Calculated properties

NiRuZr2Si2 (R-3m, rhombohedral) by DFT-PBEsol -> density of electronic states g(E) within roughly 0.2 eV on either side of the Fermi level 0.384 states/eV per atom
Pb3GeSn2 (Cm, monoclinic) by DFT-PBE -> formation energy from the elements 0.18 eV per atom
monoclinic InSe by rev-vdW-DF2 (remark: without LO-TO splitting) -> top zone-centre optical mode 206 cm^-1 [measured: InSe (gamma (layered), R3m): highest zone-centre phonon = 227 cm⁻¹ (Raman)]
ordered Zr0.75Hf0.25O2 (P-4m2, tetragonal), biaxially strained by +2.25% in the (001) plane by DFT-PBE -> cell volume per atom 11.8 Å³ per atom
GaLiCs2H4F2 (C2/m, monoclinic) by DFT (LDA) -> cell volume per atom 14.7 Å³ per atom
InNaCl4 (C2/m, monoclinic) by PBE+D3(BJ) -> cell volume per atom 25.5 Å³ per atom
HgSiNP (P3m1), +1.5% uniaxial strain along [11-20], other dimensions held by DFT-PBE -> total energy per atom referenced to zero strain 1.586 meV/atom, σ_uniaxial (tensile > 0) 2.023 GPa
Al6V3Hf3C10 (P-3m1, trigonal) by SevenNet-l3i5 (machine-learned potential) -> lowest zone-center optical phonon frequency (negative if imaginary) 39.74 cm^-1
ZnHgCdS3 (P3m1, trigonal) by Stillinger-Weber (force field) -> Voigt–Reuss–Hill shear modulus 32.73 GPa, VRH-averaged elastic modulus E 85.99 GPa, elastic modulus C11 127.5 GPa, elastic modulus C12 53.31 GPa, elastic modulus C13 50.87 GPa, elastic modulus C33 127.8 GPa
MgTe (F-43m) by AM05 -> CBM effective mass 0.17 m_0
PtZrS2Te2 (Cm, monoclinic) by DFT-PBEsol -> crystallographic density D_x 7.068 g/cm³, average nearest-neighbor distance ⟨d_NN⟩ 2.514 Å, unit cell dimension a 12.18 Å, b-axis lattice constant 7.676 Å, cell parameter along the c axis 7.513 Å, angle between the a and c axes of the conventional cell 125.9 deg
ZnSn5O6 (Pmm2, orthorhombic), +2% [010] uniaxial strain by PBE+D3(BJ) (remark: doubtful: the gap is so narrow that the bands may be inverted) -> CBM effective mass 0.42 m_0